Task: estimate the HSE06, corrected for spin-orbit coupling result for orthorhombic BaAg2SnS4 (I222).
Answer: calculated direct band gap 2.10 eV

Task: estimate the G₀W₀@r2SCAN result for zircon (ZrSiO4) (on the r2SCAN structure).
Answer: calculated direct band gap 7.55 eV

Task: estimate the RPBE result for rock-salt strontium oxide (Fm-3m).
Answer: calculated direct band gap 3.57 eV
When it is measured, the smallest direct gap is 5.79 eV (NaCl type, single crystal, 2 K, direct gap at X point).

Q: What does HSEsol give for orthorhombic potassium triniobate (Cmcm)?
A: The calculated direct band gap is 4.30 eV.

Task: estimate the PBE result for Th3P4-type zirconium(IV) nitride.
Answer: calculated direct band gap 0.70 eV
Experimentally, it has a band gap of 1.6 eV (cubic (c-Zr3N4)).

Task: estimate the revPBE result for pyrite iron disulfide (Pa-3).
Answer: calculated direct band gap 0.49 eV

Q: What does PBE0 give for cubic MnV2O4?
A: The calculated direct band gap is 3.48 eV.

Task: estimate the r2SCANh result for rhombohedral sodium lutetium sulfide (R-3m).
Answer: calculated direct band gap 4.33 eV

Task: estimate the DD-r2SCANH with spin-orbit coupling result for orthorhombic Cs3Cu2I5 (Pnma) (on the r2SCAN+rVV10 structure).
Answer: calculated direct band gap 4.94 eV
Measurements on it find a band gap of 3.8 eV (single crystal).

Task: estimate the revPBE+D3 result for monoclinic strontium gallate (P21/c).
Answer: calculated direct band gap 3.24 eV

Q: What does HSE06 give for half-Heusler DyNiSb (remark: 4f levels left out)?
A: The calculated direct band gap is 1.55 eV.

Task: estimate the revTPSS result for orthorhombic perovskite strontium zirconate (Pnma).
Answer: calculated direct band gap 3.86 eV

Q: What does QSGW with the vertex give for monoclinic CsSbS2 (P21/c) (on the r2SCAN+rVV10 structure)?
A: The calculated direct band gap is 3.45 eV.

Task: estimate the G₀W₀@PBE result for monoclinic Na2CdSnS4 (C2) (on the r2SCAN+rVV10 structure).
Answer: calculated direct band gap 3.31 eV

Task: estimate the DD-RSH-CAM result for rhombohedral boron carbide (R-3m) (on the r2SCAN structure).
Answer: calculated direct band gap 2.70 eV
Experiment gives B4C (R-3m) a band gap of 2.1 eV (rhombohedral, 298 K, listed as direct).

Task: estimate the r2SCAN+rVV10 result for monoclinic lithium metaborate.
Answer: calculated direct band gap 6.44 eV
Experimentally, it has an optical gap of 7.56 eV (vacuum-UV transmission cutoff).

Task: estimate the optB86b-vdW result for NaMgF3 (Pnma).
Answer: calculated direct band gap 7.02 eV

Q: What does HSE06 give for perovskite praseodymium scandate (on the r2SCAN structure) (remark: 4f levels left out)?
A: The calculated direct band gap is 6.09 eV.
Experimentally, it has a band gap of 4.74 eV.

Task: estimate the revPBE result for hexagonal yttrium orthoaluminate (P63/mmc).
Answer: calculated direct band gap 3.89 eV

Q: What does SCAN give for monoclinic InSb2Se4Br (C2/m)?
A: The calculated direct band gap is 1.26 eV.
In the lab, it shows a band gap of 1.35 eV (UV-vis diffuse reflectance).

Q: What does HISS give for monoclinic strontium magnesium fluoride (P21) (on the r2SCAN structure)?
A: The calculated direct band gap is 10.28 eV.

Task: estimate the BEEF-vdW result for monoclinic CsBiGeS4 (P21/c).
Answer: calculated direct band gap 2.23 eV

Q: What does DD-r2SCANH with spin-orbit coupling give for orthorhombic Ba5(BO3)3F (Pnma) (on the r2SCAN structure)?
A: The calculated direct band gap is 7.37 eV.
As measured, it has an optical gap of 5.42 eV (orthorhombic, Sr5(BO3)3F type, single crystal, 80 K, optical absorption).

Q: What does PBE0 give for monoclinic indium(III) bromide (C2/m)?
A: The calculated direct band gap is 4.74 eV.

Q: What does B3LYP give for triclinic AgBiP2S6 (P-1) (remark: it relaxed far from the starting structure)?
A: The calculated direct band gap is 2.66 eV.
Experiment gives it a band gap of 1.7 eV (powder, 295 K, diffuse reflectance).

Task: estimate the rVV10 result for Ag2MoI4O14 (C2/c).
Answer: calculated direct band gap 1.68 eV

Task: estimate the PBE+D3 result for defect stannite HgIn2Te4.
Answer: calculated direct band gap 0.44 eV
Experiment gives HgIn2Te4 (I-42m) a band gap of 0.9 eV (defect stannite, single crystal, 300 K, direct, E perpendicular to c, electroreflectance).

Task: estimate the HSE06+D3 result for Eu2ZnGe2OS6 (P-421m).
Answer: calculated direct band gap 1.98 eV
When it is measured, the band gap is 2.35 eV (powder, diffuse reflectance).

Task: estimate the HSEsol result for HgF (I4/mmm).
Answer: calculated direct band gap 3.84 eV

Task: estimate the r2SCANh result for LiIO3 (P63).
Answer: calculated direct band gap 5.27 eV

Task: estimate the HSE06 with spin-orbit coupling result for xenotime yttrium phosphate (on the r2SCAN structure).
Answer: calculated direct band gap 8.03 eV
In experiments on YPO4 (I41/amd), the optical gap is 8.55 eV (powder, 7 K, exciton peak in VUV luminescence excitation spectrum).

Q: What does CAM-B3LYP give for zinc-blende InAs (F-43m) (on the r2SCAN+rVV10 structure)?
A: The calculated direct band gap is 2.41 eV.
Measurements on it find a band gap of 0.35 eV (298 K).